DFT results

Task: estimate the HSE06@PBE result for ordered SnS1.25Se0.75 (Cm) (uniaxial strain ε = -1.2% along [010]).
Answer: calculated lowest direct band-gap energy E_dir 1.199 eV
In the lab, unstrained SnS1.25Se0.75 (alloy, P-3m1) shows an optical gap of 1.71 eV (300 K, piezoreflectance).

Q: What does PBE+D3(BJ) give for Te-I (+1.5% equibiaxial strain in (0001), other strain components zero) (remark: doubtful: the gap is so narrow that the bands may be crossed or inverted)?
A: The calculated lowest direct band-gap energy E_dir is 0.059 eV.
When unstrained Te (hexagonal, P3121) is measured, the band gap is 0.32 eV (electrical conductivity).